formula, space group, case, functional, result, experiment
Fe2PtNi, Pmmm, (010) plane strained biaxially by -0.8%, PBEsol, lattice constant a 2.588 Å; lattice constant b 3.649 Å; lattice constant c 5.107 Å; density 12.58 g/cm³; mean distance to the nearest neighbour 2.471 Å; shortest distance from Pt to its first shell of neighbours 2.553 Å, -
La3Re2O10, C2/m, (001) plane strained biaxially by -0.75%, PBE, lattice constant a 7.883 Å; lattice constant b 7.810 Å; lattice constant c 7.283 Å; density 7.730 g/cm³; mean distance to the nearest neighbour 2.035 Å; shortest distance from O to its first shell of neighbours 1.889 Å, "La3Re2O10 (C2/m): a = 7.901, b = 7.866, c = 7.115 Å (structure determination, on the paper's own axes)"
wurtzite indium nitride, P6_3mc, at p = 0.5 GPa, PBE, lattice constant a 3.580 Å; lattice constant c 5.788 Å; density 6.661 g/cm³; mean distance to the nearest neighbour 2.183 Å; mean distance from the N site to its 4 nearest neighbours 2.185 Å, "InN (P63mc) at ambient pressure: density = 7 g/cm³; InN (wurtzite, P63mc) at ambient pressure: a = 3.538, c = 5.704 Å (295 K, synchrotron powder XRD)"
NbVN2, Pmma, +1.5% biaxial strain in the (010) plane, PBE, lattice constant a 5.459 Å; lattice constant b 2.875 Å; lattice constant c 5.081 Å; density 7.158 g/cm³; mean distance to the nearest neighbour 2.155 Å; shortest distance from N to its first shell of neighbours 2.149 Å, -
Pb2LaTaO6, C2/m, -, PBEsol, lattice constant a 10.04 Å; lattice constant b 5.892 Å; lattice constant c 6.188 Å; density 9.036 g/cm³; mean distance to the nearest neighbour 2.128 Å; β of the conventional cell 123.5 °, -
Pb2ZrSnO6, Cm, (001) plane strained biaxially by -1.2%, PBEsol, lattice constant a 8.176 Å; lattice constant b 8.105 Å; lattice constant c 4.210 Å; density 8.575 g/cm³; mean distance to the nearest neighbour 2.098 Å; shortest distance from O to its first shell of neighbours 2.002 Å, -
YFe2Co2Ge2, Pnnm, -, PBE, lattice constant a 6.692 Å; lattice constant b 7.596 Å; lattice constant c 3.998 Å, -
BeV2Zn3, P6_3/mmc, -, PBE, lattice constant a 4.872 Å; lattice constant c 7.537 Å, -
Rb4Mn3ZnF12, Im-3m, -, PBE+U, lattice constant a 8.560 Å, -
ordered Sn0.5Ge0.5Se0.5Te0.5, Pmc2_1, (100) plane strained biaxially by -1%, r2SCAN+rVV10, lattice constant a 4.152 Å; lattice constant b 4.532 Å; lattice constant c 11.68 Å; density 6.015 g/cm³; mean distance to the nearest neighbour 2.645 Å; shortest distance from Se to its first shell of neighbours 2.506 Å, -
Ge2COS, Cc, (001) plane strained biaxially by -1.5%, PBE, lattice constant a 9.617 Å; lattice constant b 6.401 Å; lattice constant c 5.757 Å; density 3.850 g/cm³; mean distance to the nearest neighbour 1.914 Å; shortest distance from C to its first shell of neighbours 1.859 Å, -
Si2CGe, Cm, +1% uniaxial strain along [100], PBE, lattice constant a 11.06 Å; lattice constant b 3.109 Å; lattice constant c 11.23 Å; density 3.909 g/cm³; mean distance to the nearest neighbour 2.077 Å; shortest distance from Si to its first shell of neighbours 1.902 Å, -